DFT results

SrSnO<sub>3</sub> (strontium tin oxide) (Cmcm); r2SCAN meta-GGA; bulk modulus K 143 GPa
La<sub>4</sub>Au<sub>3</sub>Ge (lanthanum gold germanide) (Pmm2); HSE06 hybrid DFT; volume 28 A^3/atom
NbMoCN (R3m); r2SCAN meta-GGA; ΔH<sub>f</sub> -0.5 eV atom⁻¹
InAsO2 (R-3m); SCAN; electronic DOS in a window of about ±0.2 eV centered on the Fermi energy 0.139 states/eV per atom
rock-salt HgSe (Fm-3m); M06-SX; calculated band-gap energy 0.0 eV; vs lab value: HgSe (F-43m): band gap 0.0 eV (zero-gap material)
HfZrO4 (Pc); PET-OMat-S (machine-learned potential); volume 12 A^3/atom
Zr-Au compound Zr<sub>2</sub>Au<sub>3</sub> (P4/nmm); MS-PBEl; electronic DOS in a window of about ±0.2 eV centered on the Fermi energy 0.416 states/eV per atom
CaMg2P2 (P-3m1); r2SCAN meta-GGA; directional harmonic mean hole mass ⟨1/m<sub>h</sub>*⟩⁻¹ 0.376 m0; highest zone-center phonon frequency of the computed cell 329.7 1/cm
MgScAuPt (P4mm); GGA-PBEsol; ΔH<sub>f</sub> -0.9 eV atom⁻¹
4H-SiC (P6<sub>3</sub>mc), -3.6% biaxial strain in the (0001) plane; EDIP (force field); volume 10 A^3/atom; vs lab value: unstrained SiC (R3m): volume 10.36 Å³/atom (diffraction)
NbSi (niobium silicide) (Pnma); r2SCAN meta-GGA; D<sub>calc</sub> 6.538 g/cm³; ⟨d<sub>NN</sub>⟩ 2.509 Å; unit-cell edge length a 6.511 Å; b-axis length 3.759 Å; lattice constant c 5.022 Å; smallest separation between any niobium atom and another atom 2.607 Å
NaScBi<sub>2</sub>O<sub>6</sub> (sodium scandium bismuth oxide) (R3), +3% biaxial strain in the (0001) plane, other dimensions held; r2SCAN meta-GGA; ⟨d<sub>NN</sub>⟩ 2.182 Å; d<sub>min</sub>(Bi–first shell) 2.129 Å; first-shell Bi bond distance (max.) 2.436 Å
Y<sub>4</sub>Te<sub>3</sub>S<sub>4</sub> (C2/m), +1.2% shear strain between [100] and [010]; GGA-PBEsol; strain energy per atom 0.311 meV per atom; σ<sub>shear</sub> 0.311 GPa
Ta-Pd compound TaPd<sub>2</sub> (Cmcm); GGA-PBEsol; volume 16 A^3/atom; vs lab value: TaPd2 (Immm): volume 15.36 Å³/atom (diffraction)
La-Ir-Rh compound LaIr<sub>3</sub>Rh<sub>2</sub> (P6/mmm); PET-OMat-S (machine-learned potential); ΔH<sub>f</sub> -0.3 eV atom⁻¹
ordered Ge<sub>0.5</sub>Si<sub>2.5</sub>C (Amm2); r2SCAN meta-GGA; D<sub>calc</sub> 3.255 g/cm³; ⟨d<sub>NN</sub>⟩ 2.075 Å; unit-cell edge length a 3.442 Å; b-axis length 6.980 Å; lattice constant c 10.07 Å; average distance from the Ge site to its 4 nearest neighbors 2.195 Å